Calculations on S substituting for F in cubic Rb2TiF6 (space group Fm-3m) (1 in 24) with HISS (remark: doubtful) yield a theoretical widest gap in the density of states around EF of 3.171 eV. Calculations on a neutral Cs vacancy (VCs) in Cs2PbCl6 (cesium hexachloroplumbate(IV)) (space group #147) (27-atom cell) with HSE06 hybrid DFT yield a theoretical widest gap in the density of states around EF of 4.083 eV, a total spin moment per cell of 1 μB and a largest on-site spin moment of 0.057 μB. With HSE06 hybrid DFT, we obtain for a Ge atom occupying a Si lattice site (GeSi) (site 2 of 3) in ZnSi3O7 (space group #9) (1 in 12) a theoretical widest gap in the density of states around EF of 5.942 eV and a theoretical electronic gap between occupied and empty levels of 5.942 eV. With HISS, we obtain for BaMnS2O8 (space group #150) a theoretical widest gap in the density of states around EF of 7.492 eV, a theoretical electronic gap between occupied and empty levels of 7.492 eV and a largest on-site spin moment of 4.500 μB. In the lab, undoped BP (zinc blende, F-43m) shows a band gap of 2.0 eV. Calculations on a Bi atom occupying a P lattice site (BiP) in zinc blende boron phosphide (1 in 27) with HSE06 hybrid DFT yield a theoretical widest gap in the density of states around EF of 1.789 eV and a theoretical electronic gap between occupied and empty levels of 1.789 eV. Calculations on HgPb2Br4 (space group #12) with DFT-LDA yield a theoretical widest gap in the density of states around EF of 1.432 eV and a theoretical electronic gap between occupied and empty levels of 1.432 eV. Calculations on a neutral S self-interstitial (S_i) in Ba3OS2 (space group #164) (24-atom cell) with AM05 yield a theoretical widest gap in the density of states around EF of 2.091 eV and a theoretical electronic gap between occupied and empty levels of 2.091 eV. Measurements on undoped GaF3 (rhombohedral, R-3c) find a band gap of 9.6 eV. With evGW@r2SCAN, we obtain for a neutral F vacancy (site 4 of 4) in GaF3 (space group Cmcm) (24-atom cell) a theoretical widest gap in the density of states around EF of 5.356 eV and a theoretical electronic gap between occupied and empty levels of 4.016 eV. Calculations on a neutral Mg vacancy (site 2 of 2) in Mg3MnO4 (space group Cmmm) (32-atom cell) with rVV10+U yield a theoretical widest gap in the density of states around EF of 1.818 eV and a theoretical electronic gap between occupied and empty levels of 1.106 eV. With mTASK, we obtain for a Hf atom occupying a Ti lattice site (HfTi) (site 1 of 3) in Ti5Pt5Ge2Si3 (space group #44) (10% Hf) a theoretical widest gap in the density of states around EF of 1.450 eV and a theoretical electronic gap between occupied and empty levels of 1.450 eV. Experimentally, undoped CaTaNO2 (alloy, Pnma) has a band gap of 2.48 eV (diffuse reflectance). Calculations on a neutral N vacancy (VN) in CaTaNO2 (space group #140) (40-atom cell) with DFT (PBEsol) yield a theoretical widest gap in the density of states around EF of 1.254 eV and a theoretical electronic gap between occupied and empty levels of 0.000 eV. Calculations on neutral Se on the Cd site (SeCd) (site 4 of 5) in Mg2Cd5Se2Te5 (space group #8) (42-atom cell) with r2SCAN meta-GGA yield a theoretical widest gap in the density of states around EF of 0.925 eV and a theoretical electronic gap between occupied and empty levels of 0.925 eV. Calculations on a neutral S vacancy (VS) (next to 4 Cd) in MgCd3S3Se (space group #8) (48-atom cell) with sX-LDA yield a theoretical widest gap in the density of states around EF of 2.174 eV and a theoretical electronic gap between occupied and empty levels of 2.174 eV. With HISS, we obtain for neutral Te on the Se site (TeSe) (site 2 of 2) in Cu3Ga3Se2Te4 (space group #9) (24-atom cell) a theoretical widest gap in the density of states around EF of 1.591 eV and a theoretical electronic gap between occupied and empty levels of 1.591 eV. When undoped SiO2 (phase not stated) is measured, the band gap is 8.95 eV. Calculations on a Re atom occupying a Si lattice site (ReSi) in SiO2 (silica) (space group #182) (25% Re) with HSE06 hybrid DFT yield a theoretical widest gap in the density of states around EF of 2.984 eV and a total spin moment per cell of 1 μB. Experiment gives Ag2CdSiS4 (Pmn21) a band gap of 2.56 eV (powder, diffuse reflectance). Calculations on Ag2CdSiS4 (space group Pmn21) with vdW-DF3-opt2 yield a theoretical widest gap in the density of states around EF of 0.925 eV and a theoretical electronic gap between occupied and empty levels of 0.925 eV.